Crystal & Space group & System & Theory & Result & experimental value \\
\hline
O$_6$Si$_2$SnZn & C2/c, no. 15 & (100) in-plane biaxial strain of +2.25% & rSCAN & m$_e$* 1.11 m_e & - \\
CCOC (Ca$_2$CuO$_2$Cl$_2$) & I4/mmm, no. 139 & shear strain of +3.6% between the [110] and [001] directions & r2SCAN & calculated energy band gap 0.00 eV & unstrained Ca2CuO2Cl2 (I4/mmm): optical gap = 2.04 eV (charge-transfer peak in steady-state reflectivity at room temperature) \\
CdSeTe$_2$Zn$_2$ & Cm, no. 8 & (010) in-plane biaxial strain of -2.4% & Stillinger-Weber (force field) & E$_{strain}$ 10.65 meV per atom; mean biaxial stress (tension positive) -2.612 GPa & - \\
BiSbSe2 & P3m1 & - & PBE+D3(BJ) & cell volume per atom 28.1 A^3/atom & - \\
Bi$_3$GeSbTe$_7$ & P3m1, no. 156 & - & rev-vdW-DF2 & a-axis lattice constant 4.367 Å; unit-cell parameter c 23.90 Å; calculated density 7.211 g/cm^3; average nearest-neighbor distance 3.071 Å & - \\
CSiTaZr & R3m, no. 160 & - & LAK & N(E) within ~0.2 eV of E$_F$ 0.575 states/eV per atom; average Fermi velocity 4.553 10⁵ m/s & - \\
cubic gallium(III) nitride & - & uniaxial strain ∥ [111]: +1.5% & r2SCAN+D3(BJ) & E$_{strain}$ 2.974 meV per atom; uniaxial tensile stress (negative in compression) 5.679 GPa & - \\
AlCu$_2$GaO$_4$ & P$\bar{3}$m1, no. 164 & (0001) in-plane biaxial strain of -1% & PBEsol & E$_{strain}$ 2.298 meV per atom; mean biaxial stress (tension positive) -3.257 GPa & - \\